DFT results

Compound	Symmetry	Case	Functional	Remark	Result	observed
ScGe₂SbTe₅	No. 156	neutral vacancy on the Te sublattice (next to 3 Ge), supercell of 36 atoms	LDA	-	calculated widest gap near the Fermi level 0.334 eV; calculated gap between filled and empty levels 0.334 eV	-
cubic CdSe	No. 216	-	HSE	-	calculated widest gap near the Fermi level 1.629 eV; calculated gap between filled and empty levels 1.629 eV	band gap 1.7 eV (zincblende, 300 K)
Ge₃N₄	No. 220	neutral H at an interstitial site, supercell of 28 atoms	PBEsol+D3(BJ)	-	calculated widest gap near the Fermi level 1.465 eV; calculated gap between filled and empty levels 0.000 eV	-
Ta₂O₅	No. 12	neutral vacancy on the O sublattice (site 3 of 3), supercell of 28 atoms	GGA-PBEsol	-	calculated widest gap near the Fermi level 2.608 eV; calculated gap between filled and empty levels 0.555 eV	Ta2O5 (phase not stated): band gap 4.0 eV (n-type)
GaAlS₃	No. 2	S-site Se (next to 3 Al and 1 Ga), 1/18 substitution	GGA-PBEsol	doubtful: the cells may differ in a second way, such as a distortion that only some of them made, so their differences needn't come from the stated change	calculated widest gap near the Fermi level 1.488 eV; calculated gap between filled and empty levels 1.488 eV	-
In2O3	R3m	neutral O vacancy (site 3 of 3), 35-atom cell	r2SCANh+D4	-	calculated widest gap near the Fermi level 1.089 eV; calculated gap between filled and empty levels 0.244 eV	undoped In2O3 (Ia-3): band gap 2.95 eV (ceramic, diffuse reflectance)
Al₃As₂Sb	No. 8	-	GGA-PBE	-	calculated widest gap near the Fermi level 1.116 eV; calculated gap between filled and empty levels 1.116 eV	-
Mg₂SeTe	No. 31	Te-site Sb, 1/8 substitution	HSE06@PBE	-	calculated widest gap near the Fermi level 1.313 eV; calculated gap between filled and empty levels 0.782 eV; net spin moment of the cell 0.999 μB; largest spin moment on one atom 0.222 μB	-
zincblende MgTe	-	neutral vacancy on the Te sublattice, supercell of 32 atoms	GGA-PBE	-	calculated widest gap near the Fermi level 1.753 eV; calculated gap between filled and empty levels 1.753 eV	undoped MgTe (zincblende, F-43m): band gap 3.4 eV (direct, low temperature)
TiSiC₂	No. 156	-	HSE	-	calculated widest gap near the Fermi level 1.696 eV; calculated gap between filled and empty levels 1.696 eV	-
GeSi₅	No. 2	Ge-site P, 1/4 substitution	PBE+rVV10L	-	calculated widest gap near the Fermi level 0.403 eV; calculated gap between filled and empty levels 0.000 eV	-
LaY₂LuO₆	No. 156	Y-site Hf (4-fold site), 1/6 substitution	r2SCAN0	doubtful	calculated widest gap near the Fermi level 5.031 eV; net spin moment of the cell 0.500 μB; largest spin moment on one atom 0.049 μB	-
W₂Mo₃S₃Se₇	No. 8	-	PBEsol0	-	calculated widest gap near the Fermi level 2.154 eV; calculated gap between filled and empty levels 2.154 eV	-
low quartz (SiO₂)	-	-	mBJ	-	calculated widest gap near the Fermi level 8.415 eV; calculated gap between filled and empty levels 8.415 eV	band gap 9.0 eV (quartz, approximate)
KAuF4	I4/mcm	neutral F interstitial, 24-atom cell	r2SCAN+rVV10	-	calculated widest gap near the Fermi level 1.100 eV; calculated gap between filled and empty levels 0.873 eV	-
Ta₃NbN₄O₄	No. 8	N-site C (next to 1 Nb and 1 Ta), doped with 12.5% carbon	PBE0@PBE	-	calculated widest gap near the Fermi level 1.747 eV; calculated gap between filled and empty levels 1.309 eV; net spin moment of the cell 1 μB; largest spin moment on one atom 0.165 μB	-